In experiments on C2Cs2Pd (P-3m1), the volume is 29.02 Å³/atom (diffraction). r²SCAN predicts that C$_2$Cs$_2$Pd (P$\bar{3}$m1, No. 164) has a volume per atom of 29.5 A^3/atom.
r²SCAN+rVV10 gives LaOSn (P4/nmm, No. 129) a volume per atom of 24.1 A^3/atom.